| Compound | Space group | Functional | Volume per atom [Å^3/atom] | measured |
|---|---|---|---|---|
| kesterite Ag2ZnSnTe4 | - | HSE06 | 32.4 | - |
| copper titanium sulfide CuTi5S10 | P-1, no. 2 | r2SCAN | 18.4 | - |
| V2MoSnH | Ama2 | r2SCAN | 12.8 | - |
| Ba5(BO3)3Cl | C2221, no. 20 | PBE0 | 17.2 | - |
| calcium rhodium arsenide CaRh5As3 | Cmcm, no. 63 | r2SCAN | 17.1 | - |
| Ni8GeSi2 | Immm, no. 71 | r2SCAN | 11.0 | - |
| rubidium potassium copper arsenide RbK2Cu3As2 | R-3m, no. 166 | r2SCAN | 25.1 | - |
| calcium nickel phosphide Ca2Ni3P4 | P-4m2, no. 115 | r2SCAN | 15.3 | - |
| barium molybdenum sulfide BaMo6S8 | R-3, no. 148 | PBEsol | 18.8 | volume = 19.54 Å³/atom (177 K, diffraction) |
| zinc hafnium nitride ZnHfN2 | P3m1, no. 156 | r2SCAN | 12.1 | - |
| Ti4CN | P21/c, no. 14 | r2SCAN | 12.7 | - |
| Be2SnGeP4 | I-4, no. 82 | r2SCAN | 18.7 | - |
| lithium silver fluoride LiAgF2 | C2/m, no. 12 | r2SCAN | 11.3 | - |
| K2Mg2Si2O7 | P-31m | r2SCAN | 11.3 | - |
| PbCrO(BO3) | Pnma, no. 62 | r²SCAN+U | 12.2 | volume = 12.00 Å³/atom (diffraction) |
| Al2Te2Se | Imm2, no. 44 | r²SCAN+rVV10 | 29.8 | - |
| LaRu4Sb12 | Im-3 | r2SCAN | 23.9 | - |
| beta-KSiH3 | Pnma, no. 62 | r2SCAN | 16.0 | volume = 16.26 Å³/atom (diffraction) |
| TaFeGe | Pnma | r2SCAN | 14.5 | - |
| Ce2Cu2Hg | Cmmm | HSE06 | 23.5 | - |
| cadmium tin oxide Cd2SnO4 | Pbam, no. 55 | r²SCAN+rVV10 | 12.6 | volume = 12.51 Å³/atom (diffraction) |
| super-tetragonal BiFeO3 | - | r²SCAN+U | 13.3 | BiFeO3 (R3c): volume = 12.47 Å³/atom (295 K, diffraction) |
| bismuth chromium oxide Bi14CrO24 | P1, no. 1 | r2SCAN | 16.8 | - |
| LaMnSbO6 | P312, no. 149 | r2SCAN | 13.2 | - |